Simulation summary

crystal; symmetry; theory; average volume per atom [Å^3/atom]; experiment
half-Heusler TiRhSb; F-43m; r2SCAN; 19.0; -
NbInTl2Te4; #121; r²SCAN+rVV10; 34.8; -
vanadium dioxide(M2); -; r²SCAN+U; 9.9; volume = 11.42 Å³/atom (diffraction)
Sn6NiLu2; #65; r2SCAN; 23.3; volume = 23.24 Å³/atom (diffraction)
Re2B2P; #194; PBE; 11.1; -
TiKI3; #63; PBE; 39.0; -
lead lutetium tantalate (Pb2LuTaO6); #79; r²SCAN+rVV10; 14.1; -
strontium hydroxyfluoride (Sr(OH)F); #1; r²SCAN+rVV10; 12.2; -
Bi2CaS4; #166; r²SCAN+rVV10; 25.4; -
SnSrN2; #122; r²SCAN+rVV10; 16.7; -
OsCsTeO6; #91; HSE06+D3; 14.3; -
lead(II) fluoride (PbF2); #129; vdW-DF-cx; 15.6; PbF2 (Fm-3m): volume = 17.46 Å³/atom (diffraction)